Computed values

Formula & Symmetry & System & expt. & Theory & Remark & Result \\
\hline
Al2Sr3As4 & C2/c & - & - & r2SCAN+rVV10 & - & calculated band gap 1.48 eV \\
SnPtSm & Pnma & - & - & DFT (r2SCAN) & - & mass density 11.35 g/cm³; decomposition energy ΔE_d (compound minus competing phases) 10 meV atom⁻¹; total density of states (TDOS) at E_F 0.48 per eV per atom \\
AlInAg2Se4 & I-4 & - & - & hybrid DFT (HSE06) & - & calculated smallest direct band-gap energy E_g,dir 1.61 eV \\
hexagonal Nb5Si3 & - & - & - & DFT (r2SCAN) & - & net magnetic moment μ 0.00 μ_B/atom \\
Tl2Sm & Cmmm & - & - & DFT (r2SCAN) & - & V/N 27.6 Å³ per atom \\
AgY5Te4 & I4/m & - & - & r2SCAN+rVV10 & - & net magnetic moment μ 0.00 μ_B/atom \\
WSc2C2(10-1) slab & C2/c & - & - & DFT (r2SCAN) & - & surface energy γ 1.82 J m⁻² \\
In3ScS6 & R3 & - & - & the study of doping limits (r2SCAN+rVV10, against HSE06's band edges) & - & n-type Fermi-level pinning position below the conduction band edge -0.11 eV; p-type pinning level E_pin − E_VBM 0.77 eV; max(n-type doping limit below CBM, p-type doping limit above VBM) 0.77 eV \\
Ir2Ti6CaSr7O24 & P2 & - & - & hybrid DFT (HSE06) & - & V/N 11.8 Å³ per atom \\
RuK2O4 & Pnma & - & - & DFT (r2SCAN) & - & mass density 3.22 g/cm³; decomposition energy ΔE_d (compound minus competing phases) 33 meV atom⁻¹; cohesive energy of the solid 4.24 eV/atom \\
MgB2C2 & Ibam & - & - & the study of doping limits (r2SCAN, against HSE06's band edges) & - & n-type Fermi-level pinning position below the conduction band edge -0.51 eV \\
Rh6CaAs4 & P-6m2 & - & volume = 15.33 Å³/atom (diffraction) & DFT (r2SCAN) & - & V/N 15.5 Å³ per atom \\
VCaSi2O6 & C2/c & - & - & r2SCAN+U & - & net magnetic moment μ 0.00 μ_B/atom \\
MnZrGe2 & Pbam & no spin & - & DFT (r2SCAN) & - & V/N 15.4 Å³ per atom \\
Zn4MgTe5 & I-4 & - & - & r2SCAN+rVV10 & - & V/N 29.1 Å³ per atom \\
Sn2Zn2AsP3(31-1) slab & C2 & - & - & DFT (r2SCAN) & may be polar & surface energy γ 0.90 J m⁻² \\